At the WC level, a sheet of Sc2Se3 (two layers, parallel, Se over Se) shows an ionization energy of 6.31 eV.
When Mn2CoGa (F-43m) is measured, the saturation moment per atom is 0.495 μB (polycrystal, 5 K, SQUID). According to MS-PBEl, Mn2CoGa (F-43m) (remark: doubtful: the run may have ended in a false, metastable or unconverged electronic or spin state) has a net magnetic moment of 2.00 μB/atom.
According to PET-MAD-S 1.6 (machine-learned potential), HgCu₂SbS₄ (I-42m, No. 121) has an elastic constant C11 of 78.84 GPa, an elastic constant C12 of 58.53 GPa, an elastic constant C13 of 58.61 GPa, an elastic constant C33 of 82.08 GPa and an elastic constant C44 of 0.03 GPa.
According to MACE-MPA-0 (machine-learned potential), MoNi₃ intermetallic (P4/mmm, No. 123) has a formation energy of 0.01 eV/atom.
At the DFT-PBEsol level, Sr₂Ag₂Bi₂Se₃S₃ (Pm, No. 6) (1/1 superlattice) shows a theoretical band gap of 0.95 eV.
At the TASK level, zinc-blende GeC (F-43m, No. 216) shows a theoretical band gap of 2.24 eV.
At the DFT (r2SCAN) level, B2 ScPd shows a density of states within about 0.4 eV of the Fermi level of 0.610 states/eV per atom.
At the mBEEF level, Sc₂Ni₈ZnAu intermetallic (P-4m2, No. 115) (1/1 superlattice) shows a density of states within about 0.4 eV of the Fermi level of 0.744 states/eV per atom.